Simulation summary

crystal & symmetry & case & expt. & theory & result \\
\hline
pretulite (scandium phosphate) & - & +1.5% uniaxial strain parallel to [110] & - & PET-MAD-S 1.6 (machine-learned potential) & strain energy E_s 0.828 meV atom⁻¹; longitudinal stress in uniaxial tension (+) or compression (−) 1.655 GPa \\
sulfur & Pbam & -1% uniaxial strain parallel to [001] & unstrained S (Fddd): volume = 25.76 Å³/atom (298 K, diffraction) & DFT (LDA) & mean atomic volume 18.7 Å³ per atom \\